Calculated properties

r2SCAN+U predicts that Tm3Ni2TaO9 (P2_1/c, no. 14) has a bulk modulus B_0 of 185 GPa.
r²SCAN predicts that Re2SiO6 (P-31m) has a bulk modulus B_0 of 335 GPa.
r²SCAN gives Mg3Bi2 (magnesium bismuthide) (I-42d, no. 122) a bulk modulus B_0 of 34 GPa. When Mg3Bi2 (trigonal CaAl2Si2-type, P-3m1) is measured, the bulk modulus is 37 GPa (300 K, equation of state fit to powder XRD).
r2SCAN+D4 gives Al4O3(AsO4)2 (R32, no. 155) a bulk modulus B_0 of 111 GPa.
r2SCAN+rVV10 predicts that ordered Hg0.5Zn0.5Te (I-42d, no. 122) has a bulk modulus B_0 of 48 GPa.
r²SCAN gives CsDySb2Te5 (Pnma) a bulk modulus B_0 of 23 GPa.
r2SCAN+rVV10 predicts that Cs2Cd5SnSe8 (P-42m, no. 111) has a bulk modulus B_0 of 33 GPa.
r²SCAN predicts that DyMnB4 (Pbam, no. 55) has a bulk modulus B_0 of 194 GPa.
r2SCAN+rVV10 predicts that ZnGeAs2 (zinc germanium arsenide) (P-4m2, no. 115) has a bulk modulus B_0 of 73 GPa.
r2SCAN+rVV10 predicts that GaIrSe3 (P-3m1) has a bulk modulus B_0 of 49 GPa.
r2SCAN+rVV10 gives Sc2Sb (P4/nmm, no. 129) a bulk modulus B_0 of 79 GPa.
r²SCAN predicts that K2Na2LiIn5O10 (R-3m, no. 166) has a bulk modulus B_0 of 104 GPa.
PBEsol gives Fe3Be2Si3 (P4/mmm, no. 123) a bulk modulus B_0 of 226 GPa.
r²SCAN gives ZnW6O12 (R-3, no. 148) a bulk modulus B_0 of 129 GPa.
r²SCAN predicts that Ca2Al3Zr14N19 (P3m1, no. 156) has a bulk modulus B_0 of 228 GPa.
r2SCAN+U predicts that Tl2VO3 (P2_1/m, no. 11) has a bulk modulus B_0 of 36 GPa.
r²SCAN gives Ag4Zn (Pnma, no. 62) a bulk modulus B_0 of 105 GPa.
r2SCAN+rVV10 predicts that BaCa6Mg3Sn2Si6O24 (P-3, no. 147) has a bulk modulus B_0 of 112 GPa.
PBEsol gives Th2N (R-3m, no. 166) a bulk modulus B_0 of 69 GPa.
r2SCAN+U predicts that Cu3Co2AlO6 (C2/m, no. 12) has a bulk modulus B_0 of 195 GPa.
r²SCAN predicts that BONH2 (Cc, no. 9) has a bulk modulus B_0 of 86 GPa.
r2SCAN+rVV10 predicts that Li2GeSe2 (P2_1/m, no. 11) has a bulk modulus B_0 of 30 GPa.
r²SCAN gives DyCu2Ga3 (P6/mmm, no. 191) a bulk modulus B_0 of 106 GPa.
r²SCAN gives NaCuMn4Te6 (Cm, no. 8) a bulk modulus B_0 of 37 GPa.